Computed values

Within DFT (LDA), In₂Ga₂Se₃Te in P3m1, No. 156 (remark: doubtful: it includes the strain energy of another functional's geometry) is found to have an enthalpy of formation of -0.40 eV/atom. As measured, PtGe (Pnma) has a formation enthalpy of -90.79 kJ/mol (direct synthesis calorimetry). Within DFT-r2SCAN, MnP-type PtGe in Pnma is found to have an enthalpy of formation of -0.48 eV/atom. Within DFT (LDA), Mn₂AsPO₈ in Amm2, No. 38 (remark: doubtful: it includes the strain energy of another functional's geometry) is found to have an enthalpy of formation of -1.86 eV/atom. Measurements on ZnSe (F-43m) find a formation enthalpy of -39.9 kcal/mol. Within PET-OMAD-S (machine-learned potential), wurtzite ZnSe in P63mc is found to have an enthalpy of formation of -0.67 eV/atom. When TiO2 (P42/mnm) is measured, the formation enthalpy is -3.26 eV/atom (rutile, 298 K). Within DFT (LDA), rutile TiO2 in P42/mnm (remark: doubtful: it includes the strain energy of another functional's geometry) is found to have an enthalpy of formation of -3.39 eV/atom. Within DFT-r2SCAN, WMoGe2Si2 in Cm (remark: doubtful: it includes the strain energy of another functional's geometry) is found to have an enthalpy of formation of -0.16 eV/atom. Within PET-OMat-S+D3(BJ) (machine-learned potential), BaSbBr in Fdd2, No. 43 is found to have an enthalpy of formation of -1.08 eV/atom. Within DFT-PBE, Pb₃HgSeTe₃ in Amm2, No. 38 is found to have an enthalpy of formation of -0.38 eV/atom.